Computed values

crystal & symmetry & system & theory & remark & result & experiment \\
\hline
PoSr (0 0 1) & Fm-3m & 6.8 Å film & r2SCAN+SOC & - & valence band maximum below the vacuum level 4.08 eV & - \\
Al2BaTe4 (1 0 1) & P4/nbm & 5.2 Å film & PBEsol & - & calculated minimum vertical band gap 2.073 eV & - \\
CsLaTe2 & R-3m & (11-20) surface, 9.4 Å film & HSE06 & - & calculated minimum vertical band gap 2.404 eV & - \\
InSb-IV & Cmcm & - & LDA & - & mean density of states in a window of roughly ±0.4 eV centred on EF 0.383 states/eV per atom & - \\
Ag2Cl6Hf & P-31m & - & rVV10 & - & B0 20 GPa & - \\
CuHfPd & - & (110) surface slab, about 7 Å thick, with Co for the outermost Cu & r2SCAN & - & E_vac − EF 4.40 eV & - \\
Bi4S7Sn & P-3m1 & As dopant on a S site (site 2 of 4), 1 in 21 & HSE06 & - & calculated widest gap in the density of states around EF 0.342 eV; calculated electronic gap between occupied and empty levels 0.342 eV; total magnetization of the cell 1 μB; maximum atom-resolved spin moment 0.197 μB & - \\
WSSe & Pnnm & neutral S vacancy, 24-atom cell, from the pure elements & r2SCAN+D3(BJ) & - & formation energy 3.69 eV & - \\
AlIn3PSb3 & R3m & - & WC & - & mean density of states in a window of roughly ±0.4 eV centred on EF 0.068 states/eV per atom & - \\
AsAuLa & P3m1 & - & PBEsol & - & θD from the mean sound velocity 248.2 K & - \\
K2Na2SSe & P4mm & As substituting for S, 1 in 4 & PBEsol & - & total magnetization of the cell 1 μB & - \\
CoNi8 & I4/mmm & - & PBEsol & - & mean density of states in a window of roughly ±0.4 eV centred on EF 1.372 states/eV per atom; spin polarization ratio near the Fermi energy -67.85 %; maximum atom-resolved spin moment 1.794 μB & - \\
Al3Co2Cu (1 0 1) & P4/mmm & 8.1 Å film & r2SCAN & doubtful: the cells may be in different spin or electronic states, so their differences needn't come from the stated change & E_vac − EF 4.30 eV & - \\
Cu11Ga3 & Pm & Si dopant on a Ga site (site 1 of 2), 1 in 6 & r2SCAN & - & substitution energy 0.16 eV & - \\
GaInTi4 (1 1 0) & C2/m & 11.4 Å film & r2SCAN+SOC & - & surface energy σ 1.94 J m⁻² & - \\
Hf9Nb2O3Ta & P-3m1 & - & SevenNet-l3i5 (machine-learned potential) & - & cell volume per atom 17.4 A^3/atom & - \\
Pb3Sn2S4Se & C2 & Bi substituting for Pb (site 3 of 3), 1 in 15 & PBEsol & doubtful & substitution energy 0.65 eV & - \\
As6Ga5In3P2 & C2 & neutral Ga antisite on the In site (next to 3 As and 1 P), 32-atom cell & HSE06 & - & calculated widest gap in the density of states around EF 0.872 eV; calculated electronic gap between occupied and empty levels 0.872 eV & - \\
LaO2 (1 0 0) & Immm & 11.1 Å film & HSE06 & - & average nearest-neighbor distance 1.993 Å; separation of the film's two opposite outermost atomic planes 9.434 Å; closest atom–atom distance 1.470 Å & - \\
Ru5PdGa6 & Immm & (001) surface, 19.1 Å film & HSE06 & - & E_vac − EF 4.73 eV & - \\
CoFe14Ni & I4/mmm & - & PBEsol+SOC & - & net magnetic moment μ 2.21 μB/atom & - \\
Cd2CuO8P2 & P-1 & - & r2SCAN+D3(BJ)-ATM & - & maximum atom-resolved spin moment 0.704 μB & - \\
KNa2O4V & I-42m & - & PBEsol & - & B0 43 GPa & - \\
CdMgSSe (0 1 0) & Pmc21 & 21.5 Å film & HSE06 & - & average nearest-neighbor distance 2.506 Å; separation of the film's two opposite outermost atomic planes 19.57 Å; closest atom–atom distance 2.451 Å & - \\
AuSn3Sb & P21/c & - & HSE06 & - & mean density of states in a window of roughly ±0.4 eV centred on EF 0.366 states/eV per atom & - \\
Fe9PtNi2 & P4/mmm & - & SOGGA & - & mean density of states in a window of roughly ±0.4 eV centred on EF 1.017 states/eV per atom; spin polarization ratio near the Fermi energy -47.82 %; maximum atom-resolved spin moment 2.687 μB & - \\
As2CuIn3Te2 & P-4m2 & Mn dopant on a Cu site, 1 in 4 & LDA & doubtful: the moment doesn't fit the electron count, so bands are partly filled on this k-mesh & total magnetization of the cell 4.75 μB; maximum atom-resolved spin moment 4.576 μB & - \\
Ba2Cu2Cd2S5 & C2/m & (100) surface, 19.9 Å film & HISS+SOC & - & calculated minimum vertical band gap 2.662 eV & bulk Ba2Cu2Cd2S5 (C2/m): band gap = 2.21 eV (UV-vis diffuse reflectance) \\
Mn2NbV (1 1 0) & P4/mmm & 6.2 Å film & r2SCAN & doubtful & surface energy σ 2.02 J m⁻² & - \\
K2PtSb2 (1 0 0) & Cmcm & 13.8 Å film & mBEEF & - & E_vac − E_CBM 2.54 eV & - \\
ZrTa2N & P4/nmm & (100) surface, 8.2 Å film & HSE06 & - & calculated Eg 0.00 eV & - \\
CoGaGe (1 0 0) & P4/nmm & 7.8 Å film & LDA & - & E_vac − EF 4.89 eV & - \\